Compound, Symmetry, Case, Theory, Remark, Result, experiment
pentaboron nonahydride, No. 107, -, DD-RSH-CAM, -, calculated minimum vertical band gap 8.926 eV; median energy of optical excitations 12.85 eV, -
C2H6S2, P212121, +4.5% shear strain between [100] and [010], rVV10, -, calculated minimum vertical band gap 3.981 eV, -
elemental nitrogen, No. 15, -, r²SCAN+D3(BJ), -, calculated minimum vertical band gap 7.933 eV, "N2 (Pa-3): optical gap = 8.5 eV (film, 6 K, VUV absorption)"
rock-salt cadmium(II) selenide, -, +0.75% uniaxial strain parallel to [001], hybrid DFT (HSE06), doubtful, calculated minimum vertical band gap 1.737 eV, "unstrained CdSe (hexagonal, P63mc): band gap = 1.7 eV"
ordered Cd0.8Mg0.2S, No. 119, -, hybrid DFT (HSE06), -, calculated minimum vertical band gap 2.530 eV, -
copper indium ditelluride, No. 6, -, r²SCAN+D3(BJ), -, calculated minimum vertical band gap 0.523 eV, "CuInTe2 (chalcopyrite, I-42d): band gap = 0.95 eV (298 K)"
C10H12N2O8S2, No. 2, -, HSE06+D3, -, calculated minimum vertical band gap 5.208 eV, -
Pt2ZrTeSe5, Cm, -, hybrid DFT (HSE06), doubtful: it relaxed to a cell whose proportions differ from the given one's by over 8%, calculated minimum vertical band gap 1.462 eV; harmonic average of the effective mass of holes over crystal directions 0.560 m_0, -
C9H8BrNO2, No. 2, pressure: 4 GPa, HSE06+D3, -, calculated minimum vertical band gap 2.486 eV; harmonic average of the effective mass of holes over crystal directions 0.979 m_0, -
indium(II) sulfide, No. 194, pressure: 4 GPa, DD-r²SCANH, -, calculated minimum vertical band gap 2.168 eV, "InS (β, orthorhombic) at ambient pressure: smallest direct gap = 2.58 eV"
C5H5FBrN, No. 11, pressure: 6 GPa, DD-r²SCANH, -, calculated minimum vertical band gap 4.354 eV, -
MgCd2Zn2O5, P1, -1% biaxial strain in the (001) plane, DFT-PBEsol, doubtful: it relaxed to a cell whose proportions differ from the given one's by over 8%, calculated minimum vertical band gap 0.394 eV, -